Within an estimate of Ce³⁺'s light (PBEsol ΔSCF and a learned potential's force constants), LaAg(CO3)2 (Pmc21) (remark: in a strongly distorted host) is found to have an estimated Ce³⁺ Stokes shift of 0.35 eV and an estimated spectral width of each of the two luminescence bands of trivalent cerium at 300 K of 250 meV. The (20-25) surface plane of omega-WB2 was studied in r²SCAN, where its surface energy equals 2.50 J/m².